Computed values

* chalcopyrite BeSiAs₂: PBEsol volume 18.8 Å³ per atom
* Cd₄SnS₅ (cadmium tin sulfide) [I4/mmm, No. 139]: PBEsol volume 20.4 Å³ per atom
* YBiCu₂O₄ (yttrium bismuth copper oxide) [P6̄m2, No. 187], m/n superlattice, m = 2, n = 2: r²SCAN volume 16.2 Å³ per atom
* intermetallic TaRhCu₂ [I4/mmm, No. 139]: r²SCAN volume 13.6 Å³ per atom
* intermetallic MgAgBi [P6₃mc, No. 186]: HSE06 volume 24.6 Å³ per atom
* intermetallic Ni₇Al [I4/mmm, No. 139], (100) plane strained biaxially by +1.5%: HSE06 (remark: doubtful) volume 11.3 Å³ per atom
* ZrSiO4 [I41/amd]: PBEsol volume 10.9 Å³ per atom [lab value: volume 10.94 Å³/atom (diffraction)]
* Mo₂O₃ (molybdenum oxide) [R3̄c, No. 167], [112̄0] axis strained uniaxially by +1.5%: HSE06 volume 10.3 Å³ per atom
* TaTiMo10 [P-1]: r²SCAN volume 15.8 Å³ per atom
* SrPbS₂ (strontium lead sulfide) [R3̄m, No. 166]: r²SCAN volume 27.3 Å³ per atom
* intermetallic Pd₂Tl₃ [P3̄m1, No. 164]: PBEsol volume 21.5 Å³ per atom
* spinel Mg₂GeO₄, (001) plane strained biaxially by -1%: PET-OMat-S (machine-learned potential) volume 10.3 Å³ per atom [lab value: unstrained Mg2GeO4 (Fd-3m): volume 10.01 Å³/atom (diffraction)]